DFT results

| formula | symmetry | case | method | result | experiment |
|---|---|---|---|---|---|
| Pb<sub>3</sub>Si<sub>3</sub>CGe<sub>5</sub> | P3m1, #156 | cell parameters taken from Sn<sub>3</sub>Si<sub>3</sub>CGe<sub>5</sub> | PBEsol | electronic density of states near the Fermi level (within about 0.4 eV) 0.178 states/eV per atom | - |
| Sr<sub>2</sub>TiSnO<sub>6</sub> | P4/mmm, #123 | - | WC | mean atomic volume 12.8 A^3/atom | - |
| ZnMn<sub>2</sub>Te<sub>4</sub> | Fd-3m, #227 | -1.5% equibiaxial strain in (111) | PBE | a 11.42 Å; mass density 6.114 g/cm^3; average distance from each atom to its closest neighbor 2.678 Å; shortest Zn–neighbor distance in the first coordination shell 2.645 Å; distance from zinc to the furthest atom in its first coordination sphere 2.655 Å; strain component in the direction normal to (111) 1.184 % | unstrained ZnMn2Te4 (spinel, Fd-3m): a = 11 Å (sample contains ZnTe and unknown impurity, X-ray diffraction) |
| zinc-blende BP | F-43m | - | PBE | mean atomic volume 11.7 A^3/atom | volume = 11.77 Å³/atom (diffraction) |